Simulation summary

With HSE, we obtain for β-cuprous aluminate a density of 4.578 g/cm³, a mean distance to the nearest neighbour of 1.835 Å, a lattice constant a of 5.294 Å, a lattice constant b of 6.443 Å, a lattice constant c of 5.211 Å and a mean distance from the Cu site to its 4 nearest neighbours of 2.152 Å. In the lab, CuAlO2 (delafossite, R-3m) shows a density of 5.06 g/cm³. With r²SCAN, we obtain for Sr<sub>2</sub>MgSe<sub>3</sub> (strontium magnesium selenide) [P-3m1, #164] a density of 4.446 g/cm³, a mean distance to the nearest neighbour of 2.969 Å, a lattice constant a of 4.249 Å, a lattice constant c of 10.43 Å and a mean distance from the Se site to its 6 nearest neighbours of 3.011 Å. Calculations on the Hf-Ir-Pt-Au compound HfIrPtAu [Pmmm, #47] with r²SCAN yield a density of 19.42 g/cm³, a mean distance to the nearest neighbour of 2.795 Å, a lattice constant a of 3.863 Å, a lattice constant b of 4.040 Å, a lattice constant c of 4.178 Å and a mean distance from the Hf site to its 12 nearest neighbours of 2.849 Å. With HSE, we obtain for LaAlF<sub>6</sub> (lanthanum aluminum fluoride) [Fm-3m, #225] a density of 3.281 g/cm³, a mean distance to the nearest neighbour of 1.875 Å, a lattice constant a of 8.275 Å and a mean distance from the Al site to its 6 nearest neighbours of 1.811 Å. Calculations on bcc lithium metal (+2.4% [001] uniaxial strain) with r²SCAN yield a density of 0.548 g/cm³, a mean distance to the nearest neighbour of 3.012 Å, a shortest distance from Li to its first shell of neighbours of 3.012 Å, a longest distance from Li to its first shell of neighbours of 3.012 Å and a mean transverse strain of -1.201 %. In the lab, unstrained Li (bc cubic, Im-3m) shows a density of 0.534 g/cm³ (293 K). With r²SCAN, we obtain for V<sub>3</sub>WSi<sub>2</sub> (vanadium tungsten silicide) [Fmm2, #42] a density of 8.081 g/cm³, a mean distance to the nearest neighbour of 2.463 Å, a lattice constant a of 4.843 Å, a lattice constant b of 8.178 Å, a lattice constant c of 8.152 Å and a mean distance from the V site to its 15 nearest neighbours of 2.844 Å. Calculations on Sn<sub>2</sub>Ca<sub>4</sub>Se<sub>5</sub>S [C2, #5] with r²SCAN yield a density of 4.339 g/cm³, a mean distance to the nearest neighbour of 2.927 Å, a lattice constant a of 7.270 Å, a lattice constant b of 12.67 Å, a lattice constant c of 7.269 Å and a β of the conventional cell of 109.5 °. With r²SCAN, we obtain for Hf2P2TeSe [Imm2] a density of 8.640 g/cm³, a mean distance to the nearest neighbour of 2.646 Å, a lattice constant a of 3.586 Å, a lattice constant b of 5.125 Å, a lattice constant c of 13.08 Å and a mean distance from the Hf site to its 9 nearest neighbours of 2.829 Å. With r²SCAN, we obtain for ZnHg<sub>3</sub>S<sub>3</sub>Se [P3m1, #156] a density of 6.948 g/cm³, a mean distance to the nearest neighbour of 2.490 Å, a lattice constant a of 4.115 Å, a lattice constant c of 13.72 Å and a mean distance from the Hg site to its 4 nearest neighbours of 2.582 Å. Calculations on NbO [R-3m] with r²SCAN yield a density of 8.325 g/cm³, a mean distance to the nearest neighbour of 2.269 Å, a lattice constant a of 2.815 Å, a lattice constant c of 9.495 Å and a mean distance from the Nb site to its 6 nearest neighbours of 2.269 Å. In experiments on NbO (cubic, Pm-3m), the density is 7.3 g/cm³ (theoretical density). With GGA-PBEsol, we obtain for the Ga-Sn compound GaSn [C2/m, #12] a density of 6.881 g/cm³, a mean distance to the nearest neighbour of 3.032 Å, a lattice constant a of 5.748 Å, a lattice constant b of 3.203 Å, a lattice constant c of 5.419 Å and a β of the conventional cell of 114.3 °. Calculations on AlTlNP [Pmc2<sub>1</sub>, #26] with r²SCAN yield a density of 6.309 g/cm³, a mean distance to the nearest neighbour of 2.117 Å, a lattice constant a of 3.816 Å, a lattice constant b of 6.446 Å, a lattice constant c of 5.914 Å and a mean distance from the Tl site to its 2 nearest neighbours of 2.345 Å. With r²SCAN, we obtain for Ag<sub>3</sub>ZrF<sub>7</sub> (silver zirconium fluoride) [Cm, #8] a density of 5.692 g/cm³, a mean distance to the nearest neighbour of 2.145 Å, a lattice constant a of 7.727 Å, a lattice constant b of 7.614 Å, a lattice constant c of 6.272 Å and a β of the conventional cell of 120.0 °. With r²SCAN, we obtain for La3HfSc2Ga6 [Cmmm] a density of 6.857 g/cm³, a mean distance to the nearest neighbour of 2.973 Å, a lattice constant a of 5.030 Å, a lattice constant b of 15.03 Å, a lattice constant c of 7.071 Å and a mean distance from Sc to its 8 nearest neighbours of 2.899 Å. With r²SCAN, we obtain for cubic spinel Zn2GeO4 [Fd-3m] a density of 6.148 g/cm³, a mean distance to the nearest neighbour of 1.872 Å, a lattice constant a of 8.329 Å and a mean distance from the Ge site to its 4 nearest neighbours of 1.783 Å. When Zn2GeO4 (R-3) is measured, the density is 4.823 g/cm³. Calculations on PtZnAg2 [P-6m2] with r²SCAN yield a density of 12.54 g/cm³, a mean distance to the nearest neighbour of 2.762 Å, a lattice constant a of 2.818 Å, a lattice constant c of 9.171 Å and a mean distance from the Zn site to its 12 nearest neighbours of 2.781 Å. Calculations on the Pt-Cd compound PtCd<sub>5</sub> [P-6m2, #187] with r²SCAN yield a density of 10.52 g/cm³, a mean distance to the nearest neighbour of 2.938 Å, a lattice constant a of 3.103 Å, a lattice constant c of 14.33 Å and a mean distance from the Cd site to its 12 nearest neighbours of 3.065 Å. With HSE, we obtain for HHgOF [Pnma] a density of 7.325 g/cm³, a mean distance to the nearest neighbour of 1.477 Å, a lattice constant a of 12.00 Å, a lattice constant b of 3.606 Å, a lattice constant c of 4.960 Å and a mean distance from the Hg site to its 6 nearest neighbours of 2.376 Å. With GGA-PBEsol, we obtain for Cs2PdCl4 [P4/mmm] a density of 3.415 g/cm³, a mean distance to the nearest neighbour of 2.641 Å, a lattice constant a of 7.365 Å, a lattice constant c of 4.607 Å and a mean distance from the Cs site to its 8 nearest neighbours of 3.490 Å. In experiments on it, the density is 3.39 g/cm³ (tetragonal) and a = 7.416, c = 4.679 Å (diffraction). With r²SCAN, we obtain for the Sr-Ca-Ag-Zn compound Sr<sub>5</sub>CaAg<sub>4</sub>Zn<sub>2</sub> [C2/m, #12] a density of 5.011 g/cm³, a mean distance to the nearest neighbour of 3.275 Å, a lattice constant a of 10.88 Å, a lattice constant b of 7.683 Å, a lattice constant c of 8.695 Å and a β of the conventional cell of 108.4 °. Calculations on the Ca-Cu-Ag-In compound CaCuAgIn [F-43m, #216] with r²SCAN yield a density of 6.784 g/cm³, a mean distance to the nearest neighbour of 2.960 Å, a lattice constant a of 6.836 Å and a mean distance from the Cu site to its 8 nearest neighbours of 2.960 Å. Calculations on CaCd<sub>2</sub>Zn<sub>2</sub>S<sub>5</sub> (calcium cadmium zinc sulfide) [R3m, #160] with HSE yield a density of 3.815 g/cm³, a mean distance to the nearest neighbour of 2.444 Å, a lattice constant a of 4.062 Å, a lattice constant c of 50.81 Å and a mean distance from the S site to its first shell of neighbours of 2.497 Å. With HSE, we obtain for Be2CdZnTe4 [P3m1] a density of 5.422 g/cm³, a mean distance to the nearest neighbour of 2.541 Å, a lattice constant a of 4.206 Å, a lattice constant c of 14.12 Å and a mean distance from the Cd site to its 4 nearest neighbours of 2.765 Å. With r²SCAN, we obtain for MoSi2-type ZnTi<sub>2</sub> [I4/mmm, #139] a density of 5.545 g/cm³, a mean distance to the nearest neighbour of 2.749 Å and a mean distance from Zn to its 8 nearest neighbours of 2.749 Å. Calculations on CaNbO3 [R-3c] with r²SCAN yield a density of 4.851 g/cm³, a mean distance to the nearest neighbour of 2.096 Å, a lattice constant a of 5.626 Å, a lattice constant c of 13.56 Å and a mean distance from the Ca site to its 12 nearest neighbours of 2.815 Å. Calculations on Hf<sub>2</sub>ZrRuN<sub>4</sub> (hafnium zirconium ruthenium nitride) [P-6m2, #187] with r²SCAN yield a density of 11.02 g/cm³, a mean distance to the nearest neighbour of 2.235 Å, a lattice constant a of 3.135 Å, a lattice constant c of 10.72 Å and a mean distance from the Ru site to its 6 nearest neighbours of 2.243 Å. Calculations on K<sub>2</sub>NaAuF<sub>6</sub> (potassium sodium gold fluoride) [Fm-3m, #225] with r²SCAN yield a density of 4.344 g/cm³, a mean distance to the nearest neighbour of 2.299 Å, a lattice constant a of 8.574 Å and a mean distance from the Au site to its 6 nearest neighbours of 2.107 Å. With GGA-PBEsol, we obtain for Nb<sub>2</sub>Ag<sub>4</sub>TlKS<sub>8</sub> [Pm, #6] a density of 4.327 g/cm³, a mean distance to the nearest neighbour of 2.462 Å, a lattice constant a of 5.868 Å, a lattice constant b of 8.209 Å, a lattice constant c of 9.132 Å and a β of the conventional cell of 102.9 °. With r²SCAN+rVV10, we obtain for Mo3ZrSe8 [P-3m1] a density of 6.514 g/cm³, a mean distance to the nearest neighbour of 2.580 Å, a lattice constant a of 3.459 Å, a lattice constant c of 24.87 Å and a mean distance from the Mo site to its 6 nearest neighbours of 2.562 Å. With r²SCAN, we obtain for Zn<sub>4</sub>Hf<sub>4</sub>Bi<sub>3</sub>Sb (zinc hafnium bismuth antimonide) [I4mm, #107] a density of 10.86 g/cm³, a mean distance to the nearest neighbour of 2.854 Å, a lattice constant a of 6.148 Å, a lattice constant c of 13.95 Å, a mean distance from Bi to its 9 nearest neighbours of 3.069 Å and a mean distance from Sb to its 9 nearest neighbours of 3.036 Å. Calculations on In2AlN3 [Pm] with HSE yield a density of 6.078 g/cm³, a mean distance to the nearest neighbour of 1.998 Å, a lattice constant a of 5.860 Å, a lattice constant b of 3.364 Å, a lattice constant c of 8.278 Å and a β of the conventional cell of 90.23 °. Calculations on LaLuCu2O2Se2 [P4mm] with r²SCAN yield a density of 7.721 g/cm³, a mean distance to the nearest neighbour of 2.370 Å, a lattice constant a of 3.933 Å, a lattice constant c of 8.773 Å and a mean distance from the Se site to its 4 nearest neighbours of 2.500 Å.